Calculated properties

Calculations on Y2Rh3Al (R-3m, no. 166) with LAK (remark: doubtful: it includes the strain energy of another functional's geometry) yield an energy of formation of -0.91 eV/atom.
Calculations on GaAl2P2Sb (I-4m2, no. 119) with PET-OMat-S (machine-learned potential) yield a bulk modulus of 66 GPa.
With r2SCAN+rVV10, we obtain for 2H-tungsten ditelluride (-1.6% uniaxial strain along [0001]) a lowest optical phonon at the zone centre (negative if imaginary) of 24.26 cm⁻¹.
Calculations on LaZn3Si (Fmm2, no. 42) with r2SCAN+SOC yield a volume of 18.7 Å³/atom.
With vdW-DF3-opt1, we obtain for xenon difluoride (XeF2) (I4/mmm, no. 139) (at 6 GPa) a volume of 16.7 Å³/atom.
Calculations on PdHgF6 (R-3) with GW (G₀W₀@r2SCAN) yield a theoretical smallest direct gap of 4.006 eV.
In experiments on SrMoO4 (I41/a), the volume is 14.71 Å³/atom (diffraction). Calculations on scheelite-type SrMoO4 (I41/a) with PET-MAD-S 1.6 (machine-learned potential) yield a volume of 14.6 Å³/atom.
Calculations on Nd2Ru2GeSi (P4mm) (at 4 GPa) with PBEsol+SOC yield a net moment of 1.18 μB/atom.